First-principles data

Q: What does r2SCAN give for Re6C2N (space group P-62m)?
A: The volume per atom is 11.5 Å^3/atom.

Q: What does r2SCAN+rVV10 give for Hf4In2C3Bi2 (space group No. 164)?
A: The volume per atom is 19.4 Å^3/atom.

In experiments on Mg4Ta2O9 (P-3c1), the volume is 10.82 Å³/atom (diffraction).
Task: estimate the HSE06 result for corundum-type Mg4Ta2O9 (space group P-3c1).
Answer: volume per atom 10.8 Å^3/atom

Task: estimate the r2SCAN result for Bi8Ge3O18 (space group P1).
Answer: volume per atom 15.1 Å^3/atom

Q: What does r2SCAN give for Ti2YCeBa2N6 (space group No. 4)?
A: The volume per atom is 17.0 Å^3/atom.

Task: estimate the r2SCAN+rVV10 result for Cs2GeCl4 (space group No. 62).
Answer: volume per atom 33.6 Å^3/atom

Q: What does r2SCAN give for AgSnF5 (space group C2/c)?
A: The volume per atom is 16.5 Å^3/atom.

Task: estimate the HSE06 result for La2FeGaO6 (space group P21/c).
Answer: volume per atom 12.0 Å^3/atom

Q: What does PBEsol give for Co2Ga2SnGe (space group R3m)?
A: The volume per atom is 15.7 Å^3/atom.

Task: estimate the r2SCAN result for Ti3B2N2 (space group R-3m).
Answer: volume per atom 9.1 Å^3/atom

Q: What does r2SCAN+rVV10 give for BiGaHf2Ti4O16 (space group P-1)?
A: The volume per atom is 10.7 Å^3/atom.

Q: What does HSE06 give for CsH3SSe (space group No. 11)?
A: The volume per atom is 26.1 Å^3/atom.

Task: estimate the r2SCAN+rVV10 result for Cu2Ba3Ge2 (space group No. 71).
Answer: volume per atom 29.0 Å^3/atom

Task: estimate the r2SCAN result for Pt2Ca2O7 (space group No. 227).
Answer: volume per atom 12.1 Å^3/atom

Task: estimate the r2SCAN result for Cu3Pt6H (space group No. 59).
Answer: volume per atom 13.2 Å^3/atom

Q: What does r2SCAN give for Al3InSb4 (space group No. 121)?
A: The volume per atom is 30.8 Å^3/atom.

Q: What does r2SCAN+rVV10 give for ReW2VZr2O16 (space group No. 2)?
A: The volume per atom is 12.7 Å^3/atom.

Q: What does r2SCAN give for ReWO6 (space group No. 123)?
A: The volume per atom is 13.4 Å^3/atom.

Q: What does r2SCAN give for ZrRuIr2 (space group P4/mmm)?
A: The volume per atom is 15.4 Å^3/atom.

Task: estimate the r2SCAN result for AsP2 (space group No. 36).
Answer: volume per atom 24.9 Å^3/atom

Experiment gives Sr3SiO (Pnma) a volume of 25.54 Å³/atom (diffraction).
Q: What does r2SCAN+rVV10 give for orthorhombic antiperovskite Sr3SiO?
A: The volume per atom is 25.3 Å^3/atom.

Task: estimate the r2SCAN+rVV10 result for Ta3Ag2Cs6Te12 (space group No. 70) (no spin).
Answer: volume per atom 41.6 Å^3/atom

Task: estimate the r2SCAN+rVV10 result for CsNbHg6P13 (space group P-3).
Answer: volume per atom 23.7 Å^3/atom

Q: What does r2SCAN+D4 give for SbSeBr (space group No. 11)?
A: The volume per atom is 30.2 Å^3/atom.

Task: estimate the HSE06 result for NiZnMgO3 (space group No. 156).
Answer: volume per atom 9.4 Å^3/atom

Experimentally, Ni2TaTe2 (Pnma) has a volume of 19.68 Å³/atom (diffraction).
Task: estimate the r2SCAN+rVV10 result for Ni2TaTe2 (space group No. 62).
Answer: volume per atom 19.8 Å^3/atom

Q: What does r2SCAN+rVV10 give for Cd3HgTeSe3 (space group No. 160)?
A: The volume per atom is 30.0 Å^3/atom.

Q: What does r2SCAN give for YCaGe2 (space group No. 12)?
A: The volume per atom is 23.8 Å^3/atom.

Task: estimate the r2SCAN result for Ir5Nb3 (space group No. 42).
Answer: volume per atom 15.4 Å^3/atom

Task: estimate the r2SCAN+rVV10 result for SnZn26Te27 (space group No. 8).
Answer: volume per atom 28.5 Å^3/atom

Task: estimate the r2SCAN result for PrHfO3F (space group Fd-3m).
Answer: volume per atom 12.8 Å^3/atom

Q: What does r2SCAN give for Co2NiGe3 (space group Cmmm)?
A: The volume per atom is 13.6 Å^3/atom.